Within DFT (r2SCAN), Cd3ZnTe4 (Cm) (+3% biaxial strain in the (001) plane) is found to have an a of 17.41 angstrom, a lattice constant b of 4.684 angstrom, a unit-cell parameter c of 7.761 angstrom, a mass density of 5.507 g/cm³, an average nearest-neighbour interatomic distance of 2.770 angstrom and a shortest Cd–neighbor distance in the first coordination shell of 2.811 angstrom.
KLaRu2O6 (Amm2) (+3.6% biaxial strain in the (001) plane) was studied in DFT (r2SCAN) (remark: without LO-TO splitting), where its highest phonon wavenumber at q = 0 (without LO–TO splitting) equals 694 cm⁻¹.
Within GFN1-xTB (tight binding), 14H-carborundum (at 5 GPa) is found to have a mean atomic volume of 11.0 Å^3/atom. In experiments on SiC (P3m1) at ambient pressure, the volume is 10.35 Å³/atom (diffraction).
Pb2GeSi5 (Cm) was studied in DFT (LDA) (remark: doubtful), where its density of electronic states g(E) within roughly 0.2 eV on either side of the Fermi level equals 0.124 states/eV per atom.
CdZnSSe (P3m1) (-3% biaxial strain in the (0001) plane, other dimensions held) was studied in HSE06@PBE, where its calculated electronic band gap equals 1.31 eV. As measured, Cd0.5Zn0.5S0.5Se0.5 (wurtzite, P63mc) has a band gap of 2.43 eV (film, 300 K, optical transmission).
Cs3RbLi2In2Br12 (R3m) (on the lattice of Cs3RbLi2In2Cl12) was studied in r2SCAN+rVV10, where its calculated electronic band gap equals 2.89 eV.
Within DFT-PBE, InAl5P6 (Cm) (-3% uniaxial strain along [010]) is found to have a calculated minimum direct band gap of 1.865 eV.
Within PBEsol+SOC, Pd2SeTe (P-6m2) is found to have a density of electronic states g(E) within roughly 0.2 eV on either side of the Fermi level of 0.552 states/eV per atom.
Within DFT-PBEsol, Pt3NiGeSi3 (Pm) is found to have a mean atomic volume of 14.5 Å^3/atom.
Within DFT (LDA), NaMoN3 (Pm-3m) (remark: doubtful) is found to have a density of electronic states g(E) within roughly 0.2 eV on either side of the Fermi level of 0.628 states/eV per atom.
Within PET-OMat-S (machine-learned potential), In4PAs2Sb (Amm2) is found to have a compression modulus of 46 GPa.
Within rigid-ion Morse (force field), BaSrCaMgGe2O8 (P3m1) is found to have a mean atomic volume of 14.0 Å^3/atom.
Within GW (G0W0 from PBE), thortveitite-type YDS (+1.5% uniaxial strain along [010]) is found to have a calculated minimum direct band gap of 6.798 eV.
Mg3Zn2CdS3Se3 (P31m) (+2.4% uniaxial strain along [0001]) was studied in PBEsol+U, where its hole conductivity effective mass (directional harmonic mean) equals 0.359 mₑ.
X1-lutetium orthosilicate (-0.75% biaxial strain in the (001) plane) was studied in DFT-PBE, where its mean atomic volume equals 12.3 Å^3/atom. In the lab, unstrained Lu2SiO5 (P21/c) shows a volume of 12.04 Å³/atom (diffraction).
A sheet of GaSe was studied in HSE03, where its calculated minimum direct band gap equals 2.580 eV.
Within DFT-PBEsol, a sheet of VOBr (+4% biaxial strain in its plane) is found to have a work function φ of 5.20 eV.
Within MACE-MPA-0 (machine-learned potential), BaSr2Ti3O9 (P4/mmm) is found to have a mean atomic volume of 12.5 Å^3/atom.
HfSn3O8 (Pmm2) (on the lattice of HfZr3O8) was studied in vdW-DF-cx (remark: doubtful), where its hole conductivity effective mass (directional harmonic mean) equals 1.957 mₑ.
SiGeO4 (Cmmm) was studied in DFT-PBE, where its wavenumber of the lowest-lying optical phonon at the Brillouin zone centre (negative if imaginary) equals 184.8 cm⁻¹, its average high-frequency dielectric constant equals 3.941 and its isotropically averaged refractive index n(λ → ∞) equals 1.985.
WCoGe (P3112) was studied in MACE-MPA-0 (machine-learned potential), where its mean atomic volume equals 13.4 Å^3/atom.
Hf3C2 (P63/mmc) was studied in DFT (r2SCAN), where its mass density equals 12.33 g/cm³, its a equals 3.266 angstrom and its mean first-shell distance at the Hf site equals 2.275 angstrom.
MgCdSc4O8 (F-43m) was studied in MACE-MPA-0 (machine-learned potential), where its mean atomic volume equals 12.8 Å^3/atom.
CoNiSi4 (R-3m) (+1% biaxial strain in the (0001) plane) was studied in DFT (r2SCAN), where its density of electronic states g(E) within roughly 0.2 eV on either side of the Fermi level equals 0.170 states/eV per atom, its E_strained − E_unstrained equals 2.949 meV atom⁻¹ and its direction-averaged in-plane stress σip (positive for tension) equals 3.790 GPa.